## Zn$_{9}$In(CN$_{2}$)$_{10}$ in P1, triclinic
SCAN results
magnetic moment per atom: 0.00 μB per atom

## Tl$_{4}$Nb$_{2}$S$_{11}$ (110) in C2, monoclinic
DFT-r2SCAN results
surface formation energy: 0.13 J m-2

## Bi$_{4}$Nb$_{4}$O$_{15}$Cl$_{2}$ in P$\bar{1}$, triclinic
r²SCAN+D4 results
density ρ: 6.74 g/cc
signed distance to the hull of all other phases (positive above): 21 meV atom⁻¹

## Na3Y4AgSe6S2 in R-3m
DFT-r2SCAN results
density ρ: 4.52 g/cc
signed distance to the hull of all other phases (positive above): 20 meV atom⁻¹
cohesive energy E$_{c}$: 4.60 eV per atom

## bixbyite-type Al$_{2}$O$_{3}$
DFT-r2SCAN results
volume per atom: 8.8 A^3/atom
expt.: Al2O3 (R-3c): volume = 8.48 Å³/atom (diffraction)

## Ge$_{2}$Se$_{3}$ (0001) in R$\bar{3}$m, rhombohedral, sites: 1
RPA, on RPBE's structures results
RPA adsorption energy of O: 2.15 eV
RPA adsorption energy of OOH: 3.93 eV
atomic oxygen adsorption energy minus OOH adsorption energy within the random-phase approximation (RPA): -1.78 eV

## Zr5Ir3Au7 in Cm, (001) surface, sites: 2
the study of adsorption in the RPA (on RPBE's orbitals and r²SCAN's structures) results
RPA adsorption energy of CO: -1.67 eV

## RhCuAl$_{2}$ in Cmme, orthorhombic
DFT-r2SCAN results
incompressibility: 174 GPa

## LiNi$_{4}$Zn$_{4}$GaGe$_{2}$ in Imma, orthorhombic
r²SCAN+rVV10 results
magnetic moment per atom: 0.00 μB per atom

## RbCuAu$_{4}$ in P$\bar{6}$m2, hexagonal
DFT-r2SCAN results
shear modulus: 22 GPa
Young modulus: 61 GPa

## Y$_{3}$CoRuAu$_{4}$Si$_{6}$ in I$\bar{4}$m2, tetragonal
DFT-r2SCAN results
shear modulus: 65 GPa
Young modulus: 170 GPa

## InS in I4/mcm
HSEsol results
calculated minimum direct band gap: 0.46 eV
calculated fundamental gap including spin–orbit effects: 0.44 eV
density ρ: 4.99 g/cc
signed distance to the hull of all other phases (positive above): 131 meV atom⁻¹
expt.: InS (Pnnm): density = 5.18 g/cm³; InS (orthorhombic, Pnnm): band gap = 1.9 eV; InS (β, orthorhombic): smallest direct gap = 2.58 eV

## Pb3ZrO8 in P2
DFT-HSE06 results
volume per atom: 13.2 A^3/atom

## LuY4Co4Al3 in Pm, (100) surface
DFT-r2SCAN results
surface formation energy: 1.41 J m-2

## Cu(BF$_{4}$)F$_{2}$ in P2$_{1}$/c, monoclinic
r²SCAN+rVV10 results
density ρ: 3.52 g/cc
signed distance to the hull of all other phases (positive above): 30 meV atom⁻¹
cohesive energy E$_{c}$: 4.30 eV per atom

## Na$_{3}$Pt$_{5}$ in P4/mmm, tetragonal
DFT-r2SCAN results
volume per atom: 16.2 A^3/atom

## KAlTe$_{2}$ in I4/mcm, tetragonal
r²SCAN+rVV10 results
density ρ: 4.21 g/cc
signed distance to the hull of all other phases (positive above): -84 meV atom⁻¹
cohesive energy E$_{c}$: 3.37 eV per atom

## NbSbO4 in C2/c
DFT-r2SCAN results
volume per atom: 13.2 A^3/atom
expt.: NbSbO4 (Pna21): volume = 13.47 Å³/atom (diffraction)

## Sr$_{7}$ZnMn$_{16}$F$_{48}$ in P$\bar{3}$1m, trigonal
DFT-HSE06 results
density ρ: 3.80 g/cc
signed distance to the hull of all other phases (positive above): 35 meV atom⁻¹

## BErNi$_4$ in P6/mmm, No. 191, (0001) surface
RPBE results
RPBE ΔE$_{ads}$(*C): 1.86 eV

## Hf2N2Te in P-3m1, (10-11) surface
DFT-r2SCAN results
surface formation energy: 0.73 J m-2

## Ca$_{2}$Ni$_{9}$B in P6/mmm, hexagonal
DFT-r2SCAN results
remark: the magnetic order is undecided
max. atomic moment: 0.63 Bohr magnetons
saturation magnetic polarisation J$_{s}$: 0.24 T
spin polarization ratio at the Fermi energy (absolute value): 60 %
magnetic energy difference ΔE = E$_{other}$ − E$_{FM}$ (lowest-energy other order): 1 meV per magnetic atom

## BaMgBeTe$_{3}$ in Cmcm, orthorhombic
DFT-r2SCAN results
formation energy from the elements: -1.14 eV per atom

## K2LaSb3O10 in P23
DFT-r2SCAN results
incompressibility: 104 GPa